Computed values

dicobalt carbide (space group Pnnm) (-1.6% uniaxial strain parallel to [001]) was studied in SevenNet-l3i5 (machine-learned potential), where its cell volume per atom equals 9.1 Å^3/atom. When unstrained Co2C (Pnnm) is measured, the volume is 9.38 Å³/atom (diffraction). Within HSE06, Ba3ZnP2O (space group P4/mmm) (at 3 GPa) is found to have a calculated direct gap E_g,dir of 1.095 eV and a hole effective mass (harmonic mean over directions) of 0.342 m_e. MnFe5Ga4 (space group P4/mmm) (+1.12% shear strain between [100] and [001]) was studied in LDA, where its DOS within ~0.2 eV of E_F equals 1.219 states/eV per atom, its spin polarization around the Fermi energy equals -16.97 % and its maximum spin magnetic moment on a single atom equals 1.894 μB. SiPtGe (space group Pnma) was studied in PBEsol, where its DOS within ~0.4 eV of E_F equals 0.382 states/eV per atom. MgGa6Al (space group P4/mmm) (at 10 GPa) was studied in r²SCAN, where its DOS within ~0.2 eV of E_F equals 0.325 states/eV per atom. carbonyl sulfide (space group R3m) (under biaxial strain of +2% in the (10-10) plane, other dimensions fixed) was studied in r2SCAN+rVV10, where its calculated band gap E_g equals 5.05 eV. Within DD-r2SCANH, Mg2Ta2O7 (space group C2/m) is found to have a calculated direct gap E_g,dir of 6.991 eV and a median optical excitation energy of 11.98 eV. Within SevenNet-0 (machine-learned potential), Fe7Au9 (space group I4/mmm) (remark: not the ground state; without LO-TO splitting) is found to have an ω_max(Γ) of 208 cm⁻¹. Mg3Zn3Se4Te2 (space group P3m1) (using the Mg3Cd3Se4Te2 cell parameters) was studied in PET-OMAD-S+D3(BJ) (machine-learned potential), where its VRH shear modulus G equals 15.46 GPa, its VRH-averaged elastic modulus E equals 40.01 GPa, its C11 equals 58.05 GPa, its C12 equals 20.98 GPa, its C13 equals 16.32 GPa and its C33 equals 67.67 GPa. HfCuGa2 (space group Cmcm) (at 2 GPa) was studied in r²SCAN, where its cell volume per atom equals 15.4 Å^3/atom. Nb3Ni2 (space group P6_3/mmc) (using the Nb3Pt2 cell parameters) was studied in PBEsol, where its C33 equals 121.9 GPa, its C44 equals 42.67 GPa, its polycrystalline Poisson's ratio ν (Hill average) equals 0.354, its longitudinal wave speed c_L in a polycrystal equals 4.151 km s⁻¹, its polycrystalline transverse sound velocity equals 1.973 km s⁻¹ and its Debye temperature from elastic constants equals 247.9 K. Ba2AuCuAs2 (space group P-6m2) was studied in LDA, where its DOS within ~0.2 eV of E_F equals 0.114 states/eV per atom. Within r²SCAN, La4Au3Li (space group Pmm2) is found to have a cell volume per atom of 28.1 Å^3/atom. Within PET-OMat-S (machine-learned potential), Mg2RhAl3 (space group R-3m) (at 10 GPa) is found to have a VRH shear modulus G of 75.98 GPa, a VRH-averaged elastic modulus E of 192.7 GPa, a C11 of 225.2 GPa, a C12 of 83.38 GPa, a C13 of 85.38 GPa and a C33 of 297.6 GPa. Within HSE06, chalcopyrite AgGaSe2 (space group I-42d) (+2.25% shear strain between [001] and [110]) is found to have a calculated direct gap E_g,dir of 1.447 eV, a median optical excitation energy of 5.864 eV, an energy difference ΔE with respect to the unstrained lattice of 1.002 meV/atom and a shear stress τ of 0.568 GPa. In the lab, unstrained AgGaSe2 (chalcopyrite, I-42d) shows a band gap of 1.8 eV (298 K, direct). Within rev-vdW-DF2, SnPbSeTe (space group P4/nmm) (-0.75% biaxial strain parallel to (001)) is found to have an energy difference ΔE with respect to the unstrained lattice of 1.492 meV/atom and a mean in-plane stress (negative in compression) of -1.028 GPa. Within Stillinger-Weber (force field), CdZn3Se3Te (space group R3m) is found to have a cell volume per atom of 25.4 Å^3/atom. Within PBEsol, Mn3Zn11 (space group Immm) (under biaxial strain of -3% in the (001) plane, other dimensions fixed) is found to have a magnetization M of 0.54 Bohr magnetons per atom. Within Stillinger-Weber (force field), Hg4ZnSeTe4 (space group I-4m2) (+2% biaxial strain parallel to (001)) is found to have a cell volume per atom of 31.9 Å^3/atom. Within LDA, NbIr3 (space group P6_3/mmc) is found to have a DOS within ~0.2 eV of E_F of 0.372 states/eV per atom. Ta4MgC2As (space group P-6m2) was studied in PBEsol, where its cell volume per atom equals 14.7 Å^3/atom. Within WC, Mo6SnPb (space group Pm-3) is found to have a DOS within ~0.2 eV of E_F of 0.594 states/eV per atom. MoRh (space group P4/mmm) (-2.4% biaxial strain parallel to (001)) was studied in r²SCAN, where its cell volume per atom equals 14.1 Å^3/atom. Within PET-OMat-S (machine-learned potential), CsRbTeSe (space group P3m1) is found to have a softest optical mode frequency at q = 0 (negative if unstable) of 45.68 cm⁻¹. PbVO3 (space group P4/mmm) was studied in HSE06, where its cell volume per atom equals 11.4 Å^3/atom. Experimentally, PbVO3 (P4mm) has a volume of 13.49 Å³/atom (293 K, diffraction). Within PET-MAD-S 1.6 (machine-learned potential), Y2ZrIr3 (space group P4/mmm) is found to have a cell volume per atom of 19.4 Å^3/atom. Within LDA, Sn2ZrS4Te2 (space group P-3m1) is found to have a calculated band gap E_g of 0.00 eV. Within HSE06+D3, C22H14N2 (space group P21/c) (at 4 GPa) is found to have a maximum distance from C to its first-shell neighbors of 1.439 angstrom and a change in cell volume of -15.08 %. Bi2SO5 (space group P1) (at 5 GPa) was studied in HSE06+BSE, where its lowest direct exciton binding energy equals 0.381 eV, its lowest bright exciton energy equals 3.818 eV and its real part of the complex refractive index at 589 nm with excitonic effects equals 2.466. Within HSE06, Ti3SnC (space group Pm-3m) is found to have a DOS within ~0.2 eV of E_F of 0.498 states/eV per atom. NaAgBaCoV2O8 (space group P3m1) was studied in PET-OMat-S (machine-learned potential), where its softest optical mode frequency at q = 0 (negative if unstable) equals -109.4 cm⁻¹. Within r²SCAN, BaPbTi2O6 (space group Amm2) is found to have an electron effective mass of 0.84 m_e.